DFT results

| compound | symmetry | method | result | experimental value |
|---|---|---|---|---|
| Sb2Te3 | R-3m, #166 | PET-MAD-S 1.6+D3(BJ) (machine-learned potential) | volume 32.9 Å³/atom | volume 31.24 Å³/atom (diffraction) |
| Al3As2Sb | P3m1, #156 | SCAN | bulk modulus 68 GPa | - |